Simulation summary

Tersoff (force field) gives GeSi7 (No. 25) ([100]–[010] shear strain: +3%) a lowest optical phonon at the zone centre (negative if imaginary) of 136.5 cm⁻¹. DFT (PBEsol) predicts that CuK5Sb2 (No. 166) ((0001) biaxial strain, ε = +1.2%) has a lowest optical phonon at the zone centre (negative if imaginary) of 34.95 cm⁻¹. DFT (PBEsol) gives Pb2SSe (No. 123) (+3% strain along the [001] axis, no transverse cell relaxation) a lowest optical phonon at the zone centre (negative if imaginary) of -60.80 cm⁻¹. SevenNet-l3i5 (machine-learned potential) predicts that rhombohedral GeTe has a lowest optical phonon at the zone centre (negative if imaginary) of 107.1 cm⁻¹. EAM (force field) gives WTa (No. 65) a lowest optical phonon at the zone centre (negative if imaginary) of 100.8 cm⁻¹. DFT (PBE) predicts that a sheet of GeSb2S4 has a lowest optical phonon at the zone centre (negative if imaginary) of 32.82 cm⁻¹. DFT (PBEsol) gives In2Te5 (No. 87) a lowest optical phonon at the zone centre (negative if imaginary) of 39.38 cm⁻¹. DFT (PBEsol) gives a sheet of TaS2 a lowest optical phonon at the zone centre (negative if imaginary) of 227.4 cm⁻¹. PET-OMat-S (machine-learned potential) gives ZrMnNi2 (Amm2) a lowest optical phonon at the zone centre (negative if imaginary) of 120.0 cm⁻¹. PET-OMat-S (machine-learned potential) predicts that AlAg2Ba (No. 166) has a lowest optical phonon at the zone centre (negative if imaginary) of 55.23 cm⁻¹. DFT (PBEsol) gives alpha-cristobalite SiO2 a lowest optical phonon at the zone centre (negative if imaginary) of 45.18 cm⁻¹, a mean electronic relative permittivity of 2.254, a long-wavelength refractive index (mean over directions) of 1.501 and a birefringence (extraordinary less ordinary index) of -0.004. In experiments on it, the electronic permittivity is 2.2 (along c), the refractive index is 1.484 (α-cristobalite, at 589.2 nm) and the size of the birefringence is 0.003 (β-cristobalite (low), at 589 nm). PET-OMat-S (machine-learned potential) predicts that a nanosheet of Ga2TeSe has a lowest optical phonon at the zone centre (negative if imaginary) of 46.38 cm⁻¹.